First-principles data

Compound & Symmetry & Case & Method & Remark & Result & expt. \\
\hline
CoPtNi5 & R3m & - & MACE-MPA-0 (machine-learned potential) & - & B$_{0}$ 212 GPa & - \\
Fe2CoPd3Ni2 & R3m & - & MACE-MPA-0 (machine-learned potential) & - & B$_{0}$ 170 GPa & - \\
intermetallic YNiMn & Pmma & - & r2SCAN & - & ΔH$_{f}$ 0.11 eV/atom & - \\
intermetallic Sc$_{5}$NiAg$_{4}$ & P4/mmm & - & PBEsol & - & ΔH$_{f}$ -0.34 eV/atom & - \\
Nb4Mn3Fe & Pmmm & -1.6% biaxial strain in the (010) plane & PBEsol & - & longest Mn–X distance (X = first-shell neighbor) 2.638 Å; perpendicular strain ε$_{⊥}$ along the (010) normal 1.728 % & - \\
barium palladium nickel antimonide Ba$_{2}$PdNiSb$_{2}$ & P-6m2 & +2.4% biaxial strain in the (0001) plane & HSE06 & doubtful: the cells may be in different spin or electronic states, so their differences needn't come from the stated change & magnetization M 0.16 Bohr magnetons per atom & - \\
Y5ScNi2Zn4 & C2/m & +3% biaxial strain in the (001) plane & r2SCAN & - & a 10.21 Å; unit-cell edge length b 7.140 Å; c-axis lattice parameter 7.524 Å; ρ 5.585 g/cm3; mean NN distance 2.896 Å; shortest Sc nearest-neighbour distance 2.951 Å & - \\
FeCu2 & P21/m & - & PBEsol & not the ground state & shortest Cu nearest-neighbour distance 2.495 Å; longest Cu–X distance (X = first-shell neighbor) 2.557 Å & - \\
intermetallic TaMo$_{2}$ & Fd-3m & - & MS-B86bl & - & near-Fermi-level density of states (DOS, window half-width ≈ 0.2 eV) 1.021 states/eV per atom & - \\
MoRuCu & I4mm & - & PBEsol & - & ΔH$_{f}$ 0.16 eV/atom & - \\
In$_{2}$Al$_{2}$BP$_{5}$ & Cm & - & HSE06 & - & calculated minimum direct band gap 1.546 eV & - \\
Fr$_{3}$RbNa$_{2}$BiAs & P3m1 & - & PBEsol & - & ΔH$_{f}$ -0.31 eV/atom & - \\
intermetallic YAg$_{2}$Pb$_{2}$ & I4/mmm & - & r2SCAN & - & elastic stiffness coefficient c$_{33}$ 86.75 GPa; elastic stiffness coefficient c$_{44}$ 9.43 GPa; ν (Hill average) 0.411; longitudinal sound speed in the polycrystalline material 2.881 km/s; polycrystalline transverse sound velocity 1.119 km/s; θ$_{D}$ from elastic constants 128.7 K & - \\
titanium niobium carbide Ti$_{3}$Nb$_{2}$C$_{4}$ & C2/m & -1.2% biaxial strain in the (010) plane & r2SCAN & - & near-Fermi-level density of states (DOS, window half-width ≈ 0.2 eV) 0.334 states/eV per atom; ΔE vs. the undeformed cell 5.765 meV/atom; direction-averaged in-plane stress σ$_{ip}$ (positive for tension) -6.541 GPa & - \\
nickel platinum oxide NiPt$_{3}$O$_{8}$ & P-3m1 & +0.75% biaxial strain in the (0001) plane & r²SCAN+rVV10 & - & perpendicular strain ε$_{⊥}$ along the (0001) normal -0.975 % & - \\
Ag$_{2}$Se (silver(I) selenide) & P-3m1 & - & LDA & doubtful & Fermi-surface average of v$_{F}$ 4.328 10⁵ m/s & - \\
Co5In2Ni & R3m & +2% biaxial strain in the (10-10) plane & PBEsol & - & a 2.705 Å; c-axis lattice parameter 49.45 Å; ρ 9.080 g/cm3; mean NN distance 2.495 Å; shortest Co nearest-neighbour distance 2.407 Å; longest Co–X distance (X = first-shell neighbor) 2.792 Å & - \\
vanadium molybdenum selenide V$_{2}$MoSe$_{6}$ & P1 & Cm order & r²SCAN+D3(BJ) & - & V/N 20.2 Å^3/atom & - \\
L12 YTl$_{3}$ & - & - & r²SCAN+SOC & - & near-Fermi-level density of states (DOS, window half-width ≈ 0.4 eV) 0.485 states/eV per atom & - \\
thulium manganese germanide TmMn$_{2}$Ge$_{2}$ & I4/mmm & - & LDA (VWN) & - & near-Fermi-level density of states (DOS, window half-width ≈ 0.2 eV) 4.411 states/eV per atom; degree of spin polarisation around E$_{F}$ 1.15 %; maximum site-projected spin moment 1.930 Bohr magnetons & ordered moment 6.63 μB (polycrystal, for Tm, 2 K, neutron powder diffraction) \\
niobium selenide Nb$_{2}$Se$_{5}$ & C2/m & - & PBEsol & - & near-Fermi-level density of states (DOS, window half-width ≈ 0.4 eV) 0.431 states/eV per atom & - \\
τ-manganese aluminum & P4/mmm & - & MACE-MPA-0 (machine-learned potential) & doubtful: it relaxed to a cell whose proportions differ from the given one's by over 8% & ΔH$_{f}$ -0.30 eV/atom & MnAl (phase not stated): formation enthalpy -43.4 kJ/mol \\
lanthanum cobalt silicide LaCoSi & P4/nmm & - & PBEsol & - & calculated E$_{g}$ 0.00 eV & - \\
CaPbSn2O6 & Pmm2 & - & PBEsol & doubtful & hole effective mass m$_{h}$* harmonically averaged over directions 1.959 m₀ & - \\
C10H8N2 & P21/c & at 3 GPa & r²SCAN+rVV10 & - & V/N 8.6 Å^3/atom & C10H8N2 (P21/c) at ambient pressure: volume 10.67 Å³/atom (100 K, diffraction) \\
Pb2OPo & P4/nmm & - & r2SCAN & - & ρ 9.448 g/cm3; mean NN distance 2.627 Å; a 4.796 Å; c-axis lattice parameter 9.769 Å; d$_{avg}$ (Pb site to first-shell neighbours) 2.492 Å & - \\
K$_{3}$AlF$_{6}$ (tripotassium hexafluoroaluminate) & R-3 & - & PBEsol & - & total energy with respect to the Fm-3m structure -15.18 meV/atom & - \\
MgB$_{4}$ (magnesium tetraboride) & Pnma & +2.4% biaxial strain in the (100) plane & HSE06 & - & effective mass of electrons 0.43 m₀ & - \\
CuInSnTeSe$_{3}$ & P1 & -2.4% uniaxial strain along [010] & PBEsol & - & ΔE vs. the undeformed cell 1.377 meV/atom; tension-positive uniaxial stress -0.617 GPa & - \\
Ga$_{4}$Sb$_{3}$N & Pm-3m & - & r2SCAN & - & calculated E$_{g}$ 0.00 eV & - \\
WSn2S4Se2 & C2/m & - & rev-vdW-DF2 & - & V/N 22.6 Å^3/atom & - \\
intermetallic Ru$_{5}$RhPt$_{2}$ & P3m1 & +2.25% uniaxial strain along [11-20], other dimensions held & r2SCAN & - & mean NN distance 2.643 Å; shortest Rh nearest-neighbour distance 2.689 Å; longest Rh–X distance (X = first-shell neighbor) 2.785 Å & - \\